At the DFT-PBEsol level, the (110) facet of RuNiSi<sub>2</sub> (P4/mmm) (4.1 Å thick layer) shows a density of states within about 0.2 eV of the Fermi energy of 0.442 states/eV per atom.
At the DFT-PBE level, the (110) facet of Ti<sub>2</sub>GaAl (Pmmm) (6.9 Å thick layer) shows a density of states within about 0.2 eV of the Fermi energy of 1.181 states/eV per atom.
At the DFT-PBE level, CaMnSi (P4/nmm) shows a density of states within about 0.2 eV of the Fermi energy of 0.709 states/eV per atom, a spin polarization ratio near the Fermi energy of -15.62 % and a highest spin magnetic moment among all atomic sites of 2.343 μB. Experiment gives CaMnSi (P4/nmm) an ordered moment of 3.27 μB (powder, for Mn, neutron diffraction).
According to DFT-PBE, the (110) facet of NaPb (P4/mmm) (11.9 Å thick layer) has a density of states within about 0.2 eV of the Fermi energy of 0.423 states/eV per atom.
According to DFT-PBE, B2 WMo (Pm-3m) has a density of states within about 0.2 eV of the Fermi energy of 0.514 states/eV per atom and a mean magnitude of the group velocity on the Fermi surface of 6.408 10⁵ m/s.
At the rSCAN level, a (111)-cut slab of elemental cadmium (around 13 angstroms thick, outermost cadmium swapped out for antimony) (remark: doubtful) shows a density of states within about 0.2 eV of the Fermi energy of 0.425 states/eV per atom.
According to vdW-DF-C09, CoCuAl2 (Pmc21) has a density of states within about 0.2 eV of the Fermi energy of 0.434 states/eV per atom.
According to DFT-r2SCAN, Ti<sub>2</sub>VCN<sub>2</sub> (P3m1) has a density of states within about 0.2 eV of the Fermi energy of 0.427 states/eV per atom.
At the DFT (LDA) level, the (010) surface of WSiGe (Cmmm) (15.9 Å film) shows a density of states within about 0.2 eV of the Fermi energy of 0.368 states/eV per atom.
At the PBE+D3(BJ) level, an atomically thin sheet of lanthanum tritelluride (Cmcm) (1 layer thick) (remark: doubtful) shows a density of states within about 0.2 eV of the Fermi energy of 0.233 states/eV per atom.
At the vdW-DF-cx level, the (11-20) facet of HfVN<sub>2</sub> (P-6m2) (8.8 Å thick layer) shows a density of states within about 0.2 eV of the Fermi energy of 0.536 states/eV per atom.
According to RPBE, a (001)-cut slab of indium(II) telluride (around 9 angstroms thick, outermost indium swapped out for zinc) has a density of states within about 0.2 eV of the Fermi energy of 0.350 states/eV per atom.
At the PBEsol+D3(BJ) level, dhcp Al (P63/mmc) shows a density of states within about 0.2 eV of the Fermi energy of 0.392 states/eV per atom and a mean magnitude of the group velocity on the Fermi surface of 12.79 10⁵ m/s.
According to DFT-r2SCAN, the (100) facet of MoIrCuAl<sub>6</sub> (I4mm) (8.0 Å thick layer) has a density of states within about 0.2 eV of the Fermi energy of 0.501 states/eV per atom.
According to DFT-PBE, a (10-10)-cut slab of palladium (around 9 Å in thickness) has a density of states within about 0.2 eV of the Fermi energy of 1.654 states/eV per atom.
At the DFT-PBEsol level, the (001) facet of TiAu<sub>4</sub> (I4/m) (7.9 Å thick layer) shows a density of states within about 0.2 eV of the Fermi energy of 0.636 states/eV per atom.
According to DFT-r2SCAN, the (100) facet of MnP-type palladium monosilicide (11.2 Å thick layer) has a density of states within about 0.2 eV of the Fermi energy of 0.397 states/eV per atom.
At the DFT-PBEsol level, MgIn<sub>2</sub> (C2/m) shows a density of states within about 0.2 eV of the Fermi energy of 0.404 states/eV per atom and a mean magnitude of the group velocity on the Fermi surface of 11.64 10⁵ m/s.
At the DFT-r2SCAN level, the (100) facet of TiVO<sub>4</sub> (P-42<sub>1</sub>m) (6.8 Å thick layer) (remark: doubtful) shows a density of states within about 0.2 eV of the Fermi energy of 0.212 states/eV per atom and a spin polarization ratio near the Fermi energy of 99.04 %.
At the DFT-PBE level, the (10-10) surface of TiNbRu4Al2 (R-3m) (5.0 Å film) shows a density of states within about 0.2 eV of the Fermi energy of 0.757 states/eV per atom.
At the DFT-PBE level, W<sub>2</sub>CoNi (Pmmm) shows a density of states within about 0.2 eV of the Fermi energy of 0.735 states/eV per atom and a mean magnitude of the group velocity on the Fermi surface of 3.735 10⁵ m/s.
According to DFT-PBEsol, the (110) facet of columbium (18.5 Å thick layer) has a density of states within about 0.2 eV of the Fermi energy of 1.376 states/eV per atom.
According to DFT-PBEsol, WMoN2 (P3m1) has a density of states within about 0.2 eV of the Fermi energy of 0.646 states/eV per atom, a mean magnitude of the group velocity on the Fermi surface of 3.730 10⁵ m/s, a G<sub>H</sub> of 77.31 GPa, a modulus of elasticity (Hill average) of 213.8 GPa, an elastic stiffness c11 of 377.2 GPa and an elastic stiffness c12 of 211.1 GPa.
According to DFT-PBEsol, the (001) facet of orthorhombic molybdenum digermanide (12.8 Å thick layer) has a density of states within about 0.2 eV of the Fermi energy of 0.374 states/eV per atom.